[GGA-PBE] LiCuSe [P63mc]: formation enthalpy = -0.6 eV atom⁻¹
[GGA-PBEsol] cubic TaIrSi [F-43m, No. 216], compare: structure: V0 (PBEsol) = 17.08 Å3/atom, energy of formation ΔEf (GGA-PBEsol) = -0.730 eV atom⁻¹ [expt.: TaIrSi (Pnma): volume = 14.64 Å³/atom (diffraction)]
[GGA-PBE] orthorhombic NbWB [Cmcm, No. 63]: mass per unit volume = 12.22 g/cm3, E_compound − E_competing phases = 12 meV atom⁻¹, E_coh = 7.73 eV atom⁻¹, Fermi-level density of states = 0.32 per eV per atom
[r2SCAN+rVV10] orthorhombic sodium metatantalate [Cmcm, No. 63]: mass per unit volume = 7.21 g/cm3, E_coh = 6.46 eV atom⁻¹ [expt.: NaTaO3 (perovskite type, Pnma): density = 7.119 g/cm³ (X-ray cell volume)]
[RPBE] tetragonal potassium bromoplatinite [P4/mmm, No. 123], compare: mixture: bandgap computed using the RPBE functional = 1.55 eV
[r2SCAN meta-GGA] C15 LaPt2 [Fd-3m]: mass per unit volume = 14.68 g/cm3, E_compound − E_competing phases = 10 meV atom⁻¹, E_coh = 6.25 eV atom⁻¹, Fermi-level density of states = 0.30 per eV per atom
[GGA-PBEsol] hexagonal Ti5Sb3Se [P63/mcm, No. 193]: net magnetization = 0.0 μ_B/atom
[GGA-PBE] monoclinic Be2PN3 [Cc, No. 9]: formation enthalpy = -1.0 eV atom⁻¹
[r2SCAN+U] rhombohedral ordered Rb0.5Li0.5CrO2 [R-3m, No. 166]: maximum local magnetic moment = 2.46 μB, saturation magnetisation μ_0M_s = 0.00 T, FM stabilisation energy against the most favourable competing order = -6 meV per magnetic atom
[r2SCAN+rVV10] RbInSe2 [I-42d]: net magnetization = 0.0 μ_B/atom
[r2SCAN meta-GGA] rhombohedral Pt3CuB [R-3c, No. 167]: volume per atom = 14 Å3/atom
[r2SCAN meta-GGA] cubic Pa3Sb4 [I-43d, No. 220]: calculated E_gap = 0.0 eV
[r2SCAN+D4] orthorhombic AuTe2Br [Cmcm, No. 63]: volume per atom = 29 Å3/atom
[r2SCAN meta-GGA] orthorhombic ScMo2Fe6Ga4 [Immm, No. 71]: maximum local magnetic moment = 2.69 μB, saturation magnetisation μ_0M_s = 0.00 T, magnitude of the spin polarization at the Fermi level = 0.0 %, FM stabilisation energy against the most favourable competing order = -56.5 meV per magnetic atom
[r2SCAN meta-GGA] trigonal Li2Ba2LaN3 [P3m1, No. 156]: ionisation energy of a free-standing layer = 1.95 eV, vacuum level difference across the freestanding monolayer = 0.16 eV, calculated band gap shift of the free-standing single layer relative to the bulk = 0.00 eV, total magnetic moment per area of an isolated single layer = 0 μB per nm², exfoliation energy per unit area = 13.1 meV Å⁻²
[r2SCAN meta-GGA] tetragonal Na2CdSnTe4 [I-4, No. 82]: formation enthalpy = -0.7 eV atom⁻¹
[r2SCAN+rVV10] orthorhombic MnNi2P [Cmcm, No. 63]: formation enthalpy = -0.5 eV atom⁻¹
[a Pourbaix diagram (r2SCAN+rVV10, with tabulated energies of ions and oxides)] orthorhombic PbIn2Se4 [Cccm, No. 66]: maximum percentage of non-O, non-H atoms lost to dissolution or gas evolution at pH 1 from −0.7 to 0.7 V = 100 %, volume of O-bearing solid corrosion products normalised to the parent volume where the parent is least stable in the −0.7 to 0.7 V window at pH 1 = 0.0, worst-case Pourbaix instability (pH = 1, E = −0.7 to 0.7 V) = 0.78 eV atom⁻¹
[r2SCAN meta-GGA] tetragonal LiCuHgBr4 [I-4, No. 82]: volume per atom = 29 Å3/atom
[r2SCAN meta-GGA] cubic AcPdSb [F-43m, No. 216]: mass per unit volume = 8.73 g/cm3, E_compound − E_competing phases = 98 meV atom⁻¹, E_coh = 4.55 eV atom⁻¹
[r2SCAN meta-GGA] rhombohedral CsCeS2 [R-3m, No. 166]: net magnetization = 0.2 μ_B/atom
[r2SCAN+rVV10] trigonal Zn2Al2S5 [P3m1, No. 156]: B0 = 69 GPa
[r2SCAN meta-GGA] cubic Cs2KLaCl6 [Fm-3m, No. 225]: volume per atom = 38 Å3/atom
[r2SCAN meta-GGA] Tc2MnB3 [Cmcm]: shear modulus of elasticity = 160 GPa, Young's modulus of elasticity = 406 GPa